Simulation summary

Cd3Hg3Zn2Se8 (Cmm2)
functional: Stillinger-Weber (force field)
Hill-averaged shear modulus G<sub>H</sub>: 25.94 GPa
modulus of elasticity (Hill average): 67.49 GPa
polycrystalline Poisson's ratio ν (Hill average): 0.301
longitudinal sound velocity v<sub>l</sub> (polycrystalline): 3.701 km s⁻¹
v<sub>t</sub> (polycrystal): 1.976 km s⁻¹
elastic Debye temperature θ<sub>D</sub>: 220.2 K

S<sub>3</sub>TeZn<sub>4</sub> (Cm, #8)
functional: PBE+D3(BJ)
remark: doubtful: it includes the strain energy of another functional's geometry
ΔE<sub>f</sub>: -0.7 eV per atom

MoN<sub>2</sub>W (P-6, #174)
functional: PBE
average volume per atom: 11 A^3/atom

MoSe<sub>3</sub>TeW, free-standing 2D crystal, uniaxially strained in-plane by +1.5%, normal to a shortest lattice vector
functional: PBEsol
remark: doubtful
electron affinity (EA): 4.0 eV

Mo<sub>4</sub>S<sub>5</sub>Se<sub>3</sub> (Cm, #8), (100) biaxial strain, ε = -1.2%
functional: PET-OMat-S+D3(BJ) (machine-learned potential)
average volume per atom: 18 A^3/atom

KLaTi2O6 (P4/mmm), -1.5% biaxial strain in the (100) plane
functional: LDA
calculated direct band gap: 1.975 eV

As<sub>2</sub>EuPdPt (P4/nmm, #129), (001) biaxial strain, ε = +1.5%
functional: SevenNet-0 (machine-learned potential)
strain energy per atom: 1.760 meV/atom
half-trace of the in-plane stress tensor (compression negative): 0.940 GPa

Ba<sub>2</sub>CaHf<sub>3</sub>O<sub>9</sub> (P4/mmm, #123)
functional: PBE0@PBE
calculated band gap: 6.1 eV

C15 Ru<sub>2</sub>Th, (001) plane strained biaxially by +2%, remaining dimensions unchanged
functional: CHGNet 0.3.0 (machine-learned potential)
strain energy per atom: 8.792 meV/atom
half-trace of the in-plane stress tensor (compression negative): 4.000 GPa

NaCl-type HgTe, P3121 before optimization
functional: rSCAN
remark: doubtful: the cell's symmetry or starting geometry may have kept it from a lower structure
density of states within about 0.4 eV of the Fermi energy: 0.527 states/eV per atom

NbO<sub>6</sub>Sr<sub>2</sub>Ti (P4/mmm, #123)
functional: r2SCAN
min. optical phonon freq. at Γ (imag. as negative): -68.93 1/cm

CoF2 (P42/mnm)
functional: LDA
min. optical phonon freq. at Γ (imag. as negative): 42.84 1/cm

Br<sub>4</sub>CaCd (C2/m, #12)
functional: r2SCAN
average electron effective mass: 0.39 m0

K2CoTiO4 (Pmm2), at 12 GPa
functional: PET-OMat-S (machine-learned potential)
average volume per atom: 12 A^3/atom

GeP<sub>2</sub>Sr (P3m1, #156)
functional: PBEsol
remark: doubtful
density of states within about 0.2 eV of the Fermi energy: 0.406 states/eV per atom

body-centered cubic K, P = 4 GPa
functional: PBE
average volume per atom: 46 A^3/atom
lab value: K (Im-3m) at ambient pressure: volume = 71.77 Å³/atom (66 K, diffraction)